First-principles data

Within G0W0 from r2SCAN, Na<sub>2</sub>Ta<sub>4</sub>O<sub>11</sub> (R-3c) (r²SCAN-relaxed geometry) is found to have a calculated direct band gap of 5.51 eV. Experimentally, Na2Ta4O11 (R-3c) has a smallest direct gap of 4.5 eV (powder, UV-vis diffuse reflectance). Within optB86b-vdW, ZrB12 (Fm-3m) is found to have a formation energy of -0.24 eV/atom. Within vdW-DF3-opt2, wurtz-stannite CZSiS is found to have a V/N of 18.0 Å^3/atom. Experiment gives it a volume of 18.26 Å³/atom (296 K, diffraction). indium monophosphide (InP) was studied in vdW-DF3-opt2, where its calculated E<sub>gap</sub> equals 0.42 eV. As measured, it has a band gap of 1.35 eV (sphalerite, at Γ). Within BLYP, rock-salt LiCl (Fm-3m) is found to have a zone-centre transverse optical phonon frequency of 116 1/cm. Experimentally, it has a zone-centre TO phonon of 191 cm⁻¹ (table mostly at 300 K). Within BEEF-vdW, hexagonal Sc3In (P63/mmc) is found to have a lattice parameter a of 6.425 Å and a lattice parameter c of 5.231 Å. Experimentally, it has a = 6.421, c = 5.183 Å (D0_19). Bi<sub>12</sub>GeO<sub>20</sub> (I23) was studied in vdW-DF3-opt2, where its calculated direct band gap equals 2.70 eV. Within revPBE, Fe<sub>7</sub>C<sub>3</sub> (Pnma) is found to have a V/N of 9.2 Å^3/atom. Measurements on Fe7C3 (Pnma) find a volume of 9.31 Å³/atom (diffraction). Within rev-vdW-DF2, wolframite nickel tungsten oxide is found to have a lattice parameter a of 4.558 Å, a b of 5.667 Å, a lattice parameter c of 4.926 Å and a β of 89.89 °. Measurements on it find a = 4.599, c = 4.907 Å (monoclinic wolframite, diffraction, on the paper's own axes). Bi<sub>2</sub>Hg<sub>3</sub>S<sub>2</sub>Cl<sub>8</sub> (C2/m) was studied in vdW-DF-cx, where its V/N equals 26.5 Å^3/atom. As measured, it has a volume of 26.40 Å³/atom (293 K, diffraction). Within vdW-DF-cx, B27 titanium monosilicide is found to have a lattice parameter a of 6.487 Å, a b of 3.625 Å and a lattice parameter c of 4.980 Å. Experiment gives it a = 6.55, b = 3.64, c = 4.99 Å (published cell of synthetic TiSi, on the paper's own axes). dicesium carbonate (Cs<sub>2</sub>CO<sub>3</sub>) (P2<sub>1</sub>/c) was studied in r2SCAN meta-GGA, where its calculated direct band gap equals 4.00 eV.